Simulation summary

VRh (space group Cmmm), +3% biaxial strain in the (100) plane
functional: HISS
remark: without LO-TO splitting
highest Γ-point phonon frequency: 362 cm-1

spinel silicon nitride, (111) biaxial strain, ε = +1%
functional: MACE-MPA-0 (machine-learned potential)
remark: without LO-TO splitting
highest Γ-point phonon frequency: 919 cm-1
expt.: unstrained Si3N4 (P63/m): highest zone-centre phonon 1047 cm⁻¹ (Raman)

YScZn2 (space group P4/mmm)
functional: HSEsol
remark: without LO-TO splitting
highest Γ-point phonon frequency: 199 cm-1

Ni5Al4Si (space group P4/mmm, #123)
functional: SevenNet-0 (machine-learned potential)
remark: without LO-TO splitting
highest Γ-point phonon frequency: 320 cm-1

Nb6W (space group C2/m, #12)
functional: MACE-MPA-0 (machine-learned potential)
remark: without LO-TO splitting
highest Γ-point phonon frequency: 220 cm-1

BaSrMgAs2 (space group Cmc21, #36)
functional: DFT (PBEsol)
remark: without LO-TO splitting
highest Γ-point phonon frequency: 271 cm-1

Ca2Cu2SbAs (space group P-6m2, #187)
functional: HSE06 hybrid DFT
remark: without LO-TO splitting
highest Γ-point phonon frequency: 237 cm-1

AgCu5 (space group P4/mmm, #123), +1.5% [110] uniaxial strain, lateral dimensions fixed
functional: PET-OMAD-S (machine-learned potential)
remark: without LO-TO splitting
highest Γ-point phonon frequency: 238 cm-1

Al2PSb (space group Pmc21), +2.4% uniaxial strain along [001]
functional: DFT (PBEsol)
remark: without LO-TO splitting
highest Γ-point phonon frequency: 405 cm-1

CsRb2BiF6 (space group R3, #146)
functional: HSE06 hybrid DFT
remark: without LO-TO splitting
highest Γ-point phonon frequency: 424 cm-1

Zn2SeTe (space group R-3m, #166), at the lattice parameters of Sn2SeTe
functional: PET-OMAD-S (machine-learned potential)
remark: doubtful: a control may not isolate what it is meant to, or may not be quite as described; without LO-TO splitting
highest Γ-point phonon frequency: 184 cm-1

AlB2-type vanadium diboride, [0001], [1-100] shear strain component = +3%
functional: HSE06 hybrid DFT
remark: without LO-TO splitting
highest Γ-point phonon frequency: 959 cm-1